Simulation summary

tetragonal KN3 (I4/mcm); PET-OMAD-S (machine-learned potential); V/N: 16 Å³ per atom [expt.: volume 16.62 Å³/atom (diffraction)]
tetragonal LaNb2Ru3 (P4/mmm), +2.4% biaxial strain in the (100) plane, other dimensions held; DFT-PBEsol; electronic DOS in a window of about ±0.2 eV centered on the Fermi energy: 0.701 states/eV per atom; strain energy per atom: 23.93 meV per atom; direction-averaged in-plane stress σ_ip (positive for tension): 8.595 GPa
orthorhombic In3Ga2AlSb6 (Pmm2); DFT-PBEsol (remark: without LO-TO splitting); ω_max(Γ): 307 cm⁻¹
orthorhombic GaInNAs (Pmn21), -3% biaxial strain in the (001) plane; r2SCAN+SOC; V/N: 18 Å³ per atom
orthorhombic KBa2BiO5 (Immm); MN12-SX; calculated minimum direct energy gap: 3.090 eV
cubic Mg3ZnO4 (Pm-3m), at 20 GPa; hybrid DFT (HSE06); V/N: 9 Å³ per atom
tetragonal Ba2HfSe4 (I4/mmm), +1.5% biaxial strain in the (001) plane; DFT-PBEsol; V/N: 31 Å³ per atom
hexagonal Hf2AlB6 (P6/mmm); TM; electronic DOS in a window of about ±0.2 eV centered on the Fermi energy: 0.137 states/eV per atom